{"formula": "rhombohedral WNbTa2C4", "sg": "R3m", "case": "+4.5% shear strain between [1-100] and [11-20]", "xc": "DFT (PBEsol)", "calculated band-gap energy [eV]": 0.0}
{"formula": "monoclinic In4NPAs2", "sg": "Pm", "case": "Pm order with 46% unlike pairs", "xc": "PET-OMat-S (machine-learned potential)", "E_rel (reference: Pm ordering, 62% unlike pairs) [meV atom⁻¹]": 18.88}
{"formula": "tetragonal ordered Sc0.5Ga0.5N", "sg": "P4/mmm", "case": "on the lattice of ScAlN2", "xc": "DFT (PBE)", "bulk modulus B [GPa]": 245}
{"formula": "alpha-quartz SiO2", "sg": "P3221", "case": "+1% uniaxial strain along [0001]", "measured": "unstrained SiO2 (quartz, P3121): static permittivity 4.52", "xc": "DFT (PBE)", "low-frequency dielectric constant": 5}
{"formula": "trigonal ordered MoS0.25Se1.75", "sg": "P3m1", "case": "+1% biaxial strain in the (0001) plane", "xc": "GFN1-xTB (tight binding)", "remark": "doubtful: it relaxed to a cell whose proportions differ from the given one's by over 8%", "directionally averaged hole effective mass (harmonic mean) [m₀]": 1.380, "E_strain [meV atom⁻¹]": 1.959, "avg. in-plane stress (+ = tension) [GPa]": 1.538}
{"formula": "zinc-blende MgO", "measured": "MgO (Fm-3m): formation enthalpy -601.7 kJ/mol (298 K, coarse-crystalline)", "xc": "MACE-MPA-0 (machine-learned potential)", "ΔE_f [eV/atom]": -2.7}
{"formula": "orthorhombic SiSe2", "sg": "Ibam", "case": "on the lattice of SiS2", "xc": "PBE+D3(BJ)", "Hill shear modulus [GPa]": 10.65, "VRH-averaged elastic modulus E [GPa]": 28.49, "VRH Poisson's ratio": 0.337}
{"formula": "PbTeO3", "sg": "P21/m", "case": "-1% uniaxial strain along [010]", "xc": "DFT (PBEsol)", "remark": "doubtful", "effective mass of electrons [m₀]": 2.39}
{"formula": "hexagonal Be3TlPBi2", "sg": "P-6m2", "xc": "DFT (PBE)", "ΔE_f [eV/atom]": 0.2}
{"formula": "CsI", "sg": "Fm-3m", "case": "+2% biaxial strain in the (111) plane", "measured": "unstrained CsI (Pm-3m): band gap 6.2 eV", "xc": "GW (G₀W₀@PBE)", "calculated band-gap energy [eV]": 5.9}
{"formula": "monoclinic ordered ZrSi0.75Ge0.25", "sg": "P2/m", "xc": "DFT (PBEsol)", "density [g/cm³]": 6.043, "average nearest-neighbor distance [angstrom]": 2.722, "a [angstrom]": 4.846, "length of lattice vector b [angstrom]": 3.910, "length of lattice vector c [angstrom]": 7.620, "conventional unit-cell parameter β [degrees]": 96.79}
{"formula": "ZrTi3N4", "sg": "I4/mmm", "xc": "DFT (PBE)", "atomic volume [Å³ per atom]": 10}
{"formula": "rhombohedral Ni2P2S3Se3", "sg": "R3", "xc": "rev-vdW-DF2", "largest local spin magnetic moment μ_spin [μB]": 0.966}
{"formula": "SnMgO2", "sg": "P4mm", "case": "at 2 GPa", "xc": "PBE+D3(BJ)", "a [angstrom]": 3.846, "length of lattice vector c [angstrom]": 4.295, "density [g/cm³]": 4.575, "average nearest-neighbor distance [angstrom]": 2.051, "shortest Sn–neighbor distance in the first coordination shell [angstrom]": 2.206, "first-shell Sn bond distance (max.) [angstrom]": 2.206}
{"formula": "orthorhombic BaI2", "sg": "Pnma", "case": "+3% biaxial strain in the (001) plane", "xc": "PBE0@PBE", "calculated minimum direct band gap [eV]": 5.259}
{"formula": "TaReS4", "sg": "P-6m2", "xc": "PBE+D3(BJ)", "atomic volume [Å³ per atom]": 18}
{"formula": "orthorhombic TiGeO4", "sg": "Cmmm", "case": "on the lattice of SnGeO4", "xc": "GW (G₀W₀@PBE)", "calculated minimum direct band gap [eV]": 2.314}
{"formula": "monoclinic CdPb5Te6", "sg": "C2/m", "case": "+4.5% uniaxial strain along [010], other dimensions held", "xc": "DFT (PBE)", "remark": "without LO-TO splitting", "top zone-centre optical mode [1/cm]": 110}
{"formula": "rhombohedral FeInBa3O6", "sg": "R-3c", "xc": "r2SCAN meta-GGA", "magnetic moment per atom [μB per atom]": 0.0}
{"formula": "orthorhombic AuCsO", "sg": "Cmcm", "measured": "AuCsO (I4/mmm): volume 26.54 Å³/atom (diffraction)", "xc": "MACE-MPA-0 (machine-learned potential)", "remark": "doubtful: it relaxed to a cell whose proportions differ from the given one's by over 8%", "atomic volume [Å³ per atom]": 34}
{"formula": "WSe2", "case": "2D sheet, +2.4% biaxial strain in its plane", "xc": "GFN1-xTB (tight binding)", "E_strain [meV atom⁻¹]": 14.41, "avg. in-plane σ_2D (tension > 0) [N/m]": 2.851}
{"formula": "rhombohedral ordered Mg0.5Cd0.5S", "sg": "R-3m", "case": "at 12 GPa", "xc": "DFT (PBE)", "calculated minimum direct band gap [eV]": 1.694}
{"formula": "rhombohedral FeLaO3", "sg": "R-3c", "case": "spins ferromagnetic", "measured": "FeLaO3 (Pnma): formation enthalpy -1351 kJ/mol (compiled experimental thermochemistry)", "xc": "DFT-LDA", "remark": "doubtful: it includes the strain energy of another functional's geometry", "ΔE_f [eV/atom]": -2.7}
{"formula": "rhombohedral Al5ScN6", "sg": "R3", "xc": "SevenNet-l3i5+D3(BJ) (machine-learned potential)", "ΔE_f [eV/atom]": -1.6}
{"formula": "hexagonal CdPbSSe", "sg": "P63mc", "case": "-1.5% uniaxial strain along [0001]", "xc": "DFT (PBE)", "lowest optical phonon frequency at Γ (imaginary shown as negative) [1/cm]": 11.84}
{"formula": "orthorhombic NbLaPb2O6", "sg": "Pmm2", "xc": "DFT-LDA", "atomic volume [Å³ per atom]": 16}
{"formula": "tetragonal Ni2PdPt", "sg": "P4mm", "xc": "PET-OMat-S (machine-learned potential)", "ΔE_f [eV/atom]": 0.0}
{"formula": "trigonal ordered Na0.5Li0.5S", "sg": "P3m1", "case": "+1.5% biaxial strain in the (0001) plane", "xc": "WC", "effective mass of electrons [m₀]": 0.56}
{"formula": "InGaSbBi", "sg": "R3m", "xc": "DFT (PBEsol)", "a [angstrom]": 4.527, "length of lattice vector c [angstrom]": 22.42, "density [g/cm³]": 6.451, "average nearest-neighbor distance [angstrom]": 2.754, "shortest In–neighbor distance in the first coordination shell [angstrom]": 2.823, "first-shell In bond distance (max.) [angstrom]": 2.848}
{"formula": "SiSn", "sg": "P63/mmc", "xc": "DFT (PBEsol)", "a [angstrom]": 3.805, "length of lattice vector c [angstrom]": 6.998, "density [g/cm³]": 5.557, "average nearest-neighbor distance [angstrom]": 2.808}
{"formula": "rhombohedral GeSc2Se2Te2", "sg": "R-3m", "case": "at 4 GPa", "xc": "PBE+D3(BJ)", "average DOS within approximately ±0.2 eV of the Fermi level [states/eV per atom]": 0.834}
{"formula": "rhombohedral Zr4WC5", "sg": "R-3m", "xc": "MACE-MPA-0 (machine-learned potential)", "atomic volume [Å³ per atom]": 13}